Task: estimate the r2SCAN result for rhombohedral ordered Sc0.5Ga0.5N (R-3m) (remark: doubtful).
Answer: hole mass (harmonic mean over directions) 0.629 m_e

Q: What does r2SCAN give for zinc-blende cadmium telluride (F-43m)?
A: The hole mass (harmonic mean over directions) is 0.205 m_e.
Measurements on it find a hole mass of 0.72 m_e.

Task: estimate the PBEsol result for chalcopyrite silver gallium sulfide.
Answer: hole mass (harmonic mean over directions) 0.350 m_e, shear modulus (Hill average) 21.90 GPa, Young's modulus (Hill average) 59.69 GPa, elastic constant C11 94.18 GPa, elastic constant C12 65.12 GPa and elastic constant C13 62.64 GPa
In experiments on it, the shear modulus is 19 GPa, the Young's modulus is 52 GPa, the C11 is 87.9 GPa (chalcopyrite, Brillouin scattering), the C12 is 56 GPa (average of published measurements) and the C13 is 59.2 GPa (tetragonal, single crystal, 298 K).

Task: estimate the LDA result for NaCl-type strontium selenide (under uniaxial strain of -0.8% in the [110] direction).
Answer: hole mass (harmonic mean over directions) 0.381 m_e, energy relative to the unstrained cell 0.409 meV/atom and uniaxial stress, positive in tension -0.566 GPa

Task: estimate the PBEsol result for K2CdCl4 (I4/mmm) (remark: doubtful).
Answer: hole mass (harmonic mean over directions) 0.734 m_e

Task: estimate the LDA result for InAlP2 (P-4m2).
Answer: hole mass (harmonic mean over directions) 0.247 m_e

Task: estimate the PBEsol result for half-Heusler PtHfGe.
Answer: hole mass (harmonic mean over directions) 0.317 m_e, shear modulus (Hill average) 65.72 GPa, Young's modulus (Hill average) 174.0 GPa, elastic constant C11 227.2 GPa, elastic constant C12 132.9 GPa and elastic constant C44 82.06 GPa

Q: What does r2SCAN+D3(BJ) give for tetragonal BGaP2 (P-4m2)?
A: The hole mass (harmonic mean over directions) is 0.243 m_e.

Q: What does GLLB-SC give for zincite (zinc oxide) (+1.6% biaxial strain parallel to (0001), zero out-of-plane strain)?
A: The hole mass (harmonic mean over directions) is 0.625 m_e.
Measurements on unstrained ZnO (wurtzite, P63mc) find a hole mass of 0.59 m_e.

Q: What does PBEsol give for rhombohedral ordered Sc0.5Al0.5N (R3m) (under uniaxial strain of -1.6% in the [1-100] direction) (remark: doubtful)?
A: The hole mass (harmonic mean over directions) is 2.133 m_e.

Q: What does PBEsol give for zuktamrurite (iron diphosphide) (remark: doubtful)?
A: The hole mass (harmonic mean over directions) is 3.288 m_e.

Task: estimate the LDA result for c-boron nitride (under uniaxial strain of -2.4% in the [110] direction).
Answer: hole mass (harmonic mean over directions) 0.540 m_e, energy relative to the unstrained cell 10.19 meV/atom and uniaxial stress, positive in tension -24.17 GPa

Task: estimate the PBEsol result for zinc-blende boron arsenide (under 10 GPa pressure).
Answer: hole mass (harmonic mean over directions) 0.232 m_e

Q: What does r2SCAN give for cubic K3Sb (Fm-3m) (remark: doubtful)?
A: The hole mass (harmonic mean over directions) is 0.607 m_e.

Task: estimate the PBEsol result for wurtzite aluminum nitride (-2.25% biaxial strain parallel to (0001), zero out-of-plane strain).
Answer: hole mass (harmonic mean over directions) 0.791 m_e, energy relative to the unstrained cell 18.28 meV/atom and mean in-plane stress, positive in tension -12.85 GPa

Q: What does TPSS give for rhombohedral ordered Ga0.5Al0.5P (R3m) (with the lattice vectors of InAlP2)?
A: The hole mass (harmonic mean over directions) is 0.233 m_e.

Q: What does LDA give for MgZnSe2 (P3m1)?
A: The hole mass (harmonic mean over directions) is 0.328 m_e, the shear modulus (Hill average) is 20.45 GPa, the Young's modulus (Hill average) is 55.08 GPa, the elastic constant C11 is 89.26 GPa and the elastic constant C12 is 47.38 GPa.

Task: estimate the PBE+D3(BJ) result for 2H-tin disulfide (P-3m1) ((0001) biaxial strain, ε = -2%).
Answer: hole mass (harmonic mean over directions) 0.548 m_e, shear modulus (Hill average) 23.83 GPa, Young's modulus (Hill average) 59.68 GPa, elastic constant C11 143.9 GPa and elastic constant C12 39.56 GPa

Task: estimate the PBEsol result for rhombohedral CaCAs2 (R-3m).
Answer: hole mass (harmonic mean over directions) 0.169 m_e, elastic constant C11 31.26 GPa, elastic constant C12 24.85 GPa, elastic constant C13 26.97 GPa and elastic constant C33 61.13 GPa

Q: What does PBE give for 3C-silicon carbide (F-43m) (shear strain of +3.6% between the [001] and [110] directions)?
A: The hole mass (harmonic mean over directions) is 0.517 m_e.
Measurements on unstrained SiC (3C, F-43m) find a hole mass of 0.45 m_e.

Task: estimate the r2SCAN result for trigonal AlBPSb (P3m1).
Answer: hole mass (harmonic mean over directions) 0.265 m_e, shear modulus (Hill average) 64.10 GPa, Young's modulus (Hill average) 156.2 GPa, elastic constant C11 190.7 GPa and elastic constant C12 48.27 GPa

Task: estimate the PBEsol result for cubic NiHfGe (F-43m).
Answer: hole mass (harmonic mean over directions) 0.532 m_e, shear modulus (Hill average) 91.00 GPa, Young's modulus (Hill average) 229.3 GPa, elastic constant C11 275.2 GPa and elastic constant C12 101.6 GPa

Q: What does PBE give for zinc-blende beryllium telluride?
A: The hole mass (harmonic mean over directions) is 0.284 m_e, the shear modulus (Hill average) is 40.82 GPa, the Young's modulus (Hill average) is 98.92 GPa, the elastic constant C11 is 97.75 GPa and the elastic constant C12 is 36.90 GPa.
Measurements on BeTe (F-43m) find a C11 of 89 GPa (film, Raman frequencies of folded acoustic phonons).

Q: What does RPBE give for zinc-blende InP (F-43m) (-0.75% biaxial strain in the (001) plane)?
A: The hole mass (harmonic mean over directions) is 0.095 m_e, the energy relative to the unstrained cell is 0.890 meV/atom and the mean in-plane stress, positive in tension is -0.642 GPa.
When unstrained InP (F-43m) is measured, the hole mass is 0.4 m_e (averaged).

Q: What does PBE give for calcite-type scandium borate (R-3c)?
A: The hole mass (harmonic mean over directions) is 1.716 m_e.

Q: What does PBE+D3(BJ) give for smithsonite (ZnCO3) (R-3c)?
A: The hole mass (harmonic mean over directions) is 1.675 m_e.

Task: estimate the PBEsol result for zinc-blende cadmium selenide.
Answer: hole mass (harmonic mean over directions) 0.130 m_e
When CdSe (P63mc) is measured, the hole mass is 0.6 m_e.

Q: What does PBEsol give for wurtzite zinc sulfide (P6_3mc) (under uniaxial strain of -3% in the [0001] direction)?
A: The hole mass (harmonic mean over directions) is 0.379 m_e, the energy relative to the unstrained cell is 7.089 meV/atom and the uniaxial stress, positive in tension is -3.810 GPa.
In the lab, unstrained ZnS (P63mc) shows a hole mass of 1.4 m_e (along c, top).

Task: estimate the GLLB-SC result for rock-salt strontium telluride (Fm-3m) (+1.6% biaxial strain parallel to (001), zero out-of-plane strain).
Answer: hole mass (harmonic mean over directions) 0.425 m_e

Task: estimate the PBEsol result for tetragonal strontium molybdate.
Answer: hole mass (harmonic mean over directions) 2.441 m_e, shear modulus (Hill average) 33.64 GPa, Young's modulus (Hill average) 87.31 GPa, elastic constant C11 120.1 GPa and elastic constant C12 61.82 GPa
When it is measured, the shear modulus is 36.37 GPa (298 K, Hill average from single-crystal elastic constants, ultrasonic pulse), the Young's modulus is 87 GPa, the C11 is 119 GPa (tetragonal, single crystal, 298 K) and the C12 is 62 GPa (ultrasound velocities).

Task: estimate the LDA result for trigonal CdBeSSe (P3m1) ((0001) biaxial strain, ε = -0.75%).
Answer: hole mass (harmonic mean over directions) 0.312 m_e

Task: estimate the PBE result for TiSi3C4 (P-4m2) (+2% biaxial strain in the (001) plane, other dimensions held).
Answer: hole mass (harmonic mean over directions) 0.670 m_e, energy relative to the unstrained cell 11.66 meV/atom and mean in-plane stress, positive in tension 8.402 GPa